r2SCAN meta-GGA run on Co4Ni (space group I4/m) finished: C11 = 300 GPa, C12 = 153 GPa, C13 = 185 GPa, C33 = 288 GPa, C44 = 146 GPa, C66 = 114 GPa
r²SCAN+rVV10 shifted to the HSE06 gap run on hexagonal MnS2 (space group P6_3mc) finished: n_∞ = 3.77, ε_inf = 14.2, 589 nm refractive index = 4.09, static electronic birefringence = 0.967, birefringence at 589 nm = 0.552, direct-transition absorption onset at α = 1 × 10⁴ cm⁻¹ = 1.14 eV; vs measured: MnS2 (hauerite, Pa-3): refractive index 2.69 (single crystal, at 671 nm, lithium light); MnS2 (hauerite, pyrite type, Pa-3): electronic permittivity 6.139 (infrared spectrum)
r²SCAN+U run on monoclinic Fe2Se3O12 (space group P2_1/c) finished: conduction-band density-of-states effective mass = 7.7 m0, effective conduction band density of states (300 K) = 5.3e+20 cm⁻³, energy of the next same-spin conduction band above the lowest conduction band = 0.00 eV, separation between the spin-up and spin-down conduction band minima = 0.15 eV, m_h = 12 m0, m_dh* = 8.0 m0
r²SCAN+rVV10 run on Ra2Po3 (space group P-1) finished: energy separation between the two highest valence bands = 0.23 eV
r²SCAN+rVV10 run on KCuZrTeS2 (space group Cmcm) finished: average atomic basin volume of potassium from Bader analysis = 21.8 Å³, average atomic basin volume of copper from Bader analysis = 13.5 Å³, average atomic basin volume of zirconium from Bader analysis = 13.3 Å³, average atomic basin volume of tellurium from Bader analysis = 38.5 Å³, average atomic basin volume of sulfur from Bader analysis = 31.4 Å³
r2SCAN meta-GGA run on orthorhombic Ir2BaB2 (space group Fddd) finished: ε_2 at 3 eV excluding the intraband (Drude) term = 16, ε_2 at 5 eV excluding the intraband (Drude) term = 7.0
r²SCAN+rVV10 run on monoclinic Zn(NO3)2·2H2O (space group P2_1/c) finished: in-plane electron effective mass = 10 m0, conduction-band density-of-states effective mass = 9.6 m0, effective conduction band density of states (300 K) = 7.5e+20 cm⁻³, energy of the next conduction band above the lowest one = 0.00 eV, m_h = 3.5 m0, hole effective mass parallel to the layers = 3.0 m0
r2SCAN meta-GGA run on La2RhIn (space group Pnma) finished: worst-axis ρ_0λ = 25.8 ×10⁻¹⁶ Ω m²
r2SCAN meta-GGA run on tetragonal GaIn8La2 (space group P4/mmm) finished: worst-axis ρ_0λ = 18.0 ×10⁻¹⁶ Ω m²
r2SCAN meta-GGA run on rhombohedral Rh9WTi2 (space group R3m) finished: worst-axis ρ_0λ = 13.4 ×10⁻¹⁶ Ω m²
r²SCAN+rVV10 run on orthorhombic Pt4Sr3Sb4 (space group Immm) finished: wavelength of the reflectance dip = 420 nm, reflectivity at the bottom of the spectral dip = 33 %
HSE06 hybrid DFT run on monoclinic TiBaS3 (space group Cc) finished: calculated band-gap energy = 1.19 eV; vs measured: TiBaS3 (hexagonal room-temperature phase, P63cm): band gap 0.3 eV (300 K, scanning tunnelling spectroscopy)
r2SCAN meta-GGA run on monoclinic Al12InMg16 (space group Cm) finished: enthalpy of formation = -0.02 eV atom⁻¹
r2SCAN meta-GGA run on orthorhombic ZnTaTi (space group Cmme) finished: net spin moment = 0.00 μB/atom
r²SCAN+rVV10 run on Ba3Si2P4 (space group C2/c) finished: bulk/shear modulus ratio = 2.38, longitudinal sound velocity = 4.34 km/s, S-wave velocity V_S = 2.25 km/s, average elastic wave velocity v_m = 2.52 km/s, Debye temp. = 251 K, amorphous limit of the lattice thermal conductivity = 0.55 W/(m·K)
r2SCAN meta-GGA run on monoclinic IrPdSr2O6 (space group C2/m) finished: C11 = 159 GPa, C12 = 68.7 GPa, C13 = 71.5 GPa, C22 = 235 GPa, C23 = 129 GPa, C33 = 254 GPa
r²SCAN+rVV10 run on FeCrSe4 (space group C2/m) (remark: metallic, and in good metals electrons carry most of the heat) finished: bulk/shear modulus ratio = 2.34, longitudinal sound velocity = 3.23 km/s, S-wave velocity V_S = 1.69 km/s, average elastic wave velocity v_m = 1.89 km/s, Debye temp. = 207 K, amorphous limit of the lattice thermal conductivity = 0.50 W/(m·K)
r²SCAN+rVV10 run on monoclinic IrPt5Se12 (space group C2/m) finished: ω_p = 1.83 eV, Fermi velocity v_F (rms) = 3.49 ×10⁵ m/s, bulk resistivity × electron mean free path = 53.7 ×10⁻¹⁶ Ω m², lowest plasma frequency ω_p = 1.29 eV, largest intraband plasma frequency = 2.06 eV, ρ_0λ along the best axis = 42.5 ×10⁻¹⁶ Ω m²
r²SCAN+rVV10 run on ZrSeI (space group Pmmn) finished: density of states at the Fermi level = 0.38 per eV per atom
r2SCAN meta-GGA run on orthorhombic AlV (space group Cmmm) finished: maximum local spin magnetic moment μ_spin within a sphere = 1.55 Bohr magnetons
r2SCAN meta-GGA run on cubic RuYb2H6 (space group Fm-3m), 99Ru Mössbauer spectrum finished: Ru isomer shift relative to Ru metal = -0.15 mm/s, Ru Mössbauer quadrupole coupling constant e²qQ = 0.00 mm/s
r²SCAN+rVV10 run on La2NiP (space group Cmcm) (remark: metallic, and in good metals electrons carry most of the heat) finished: bulk/shear modulus ratio = 2.07, longitudinal sound velocity = 4.05 km/s, S-wave velocity V_S = 2.19 km/s, average elastic wave velocity v_m = 2.45 km/s, Debye temp. = 246 K, amorphous limit of the lattice thermal conductivity = 0.53 W/(m·K)
r2SCAN meta-GGA run on tetragonal Ni2MnMgC (space group P4/mmm) finished: Mn 3d projected DOS at the Fermi level (states/eV per Mn atom) = 0.34, Ni 3d projected DOS at the Fermi level (states/eV per Ni atom) = 0.38, C 2p projected DOS at the Fermi level (states/eV per C atom) = 0.22
r²SCAN+U run on orthorhombic MnCu2Cl4 (space group Cmmm) finished: NN Cu–Cl separation = 2.25 Å, NN Mn–Cl separation = 2.47 Å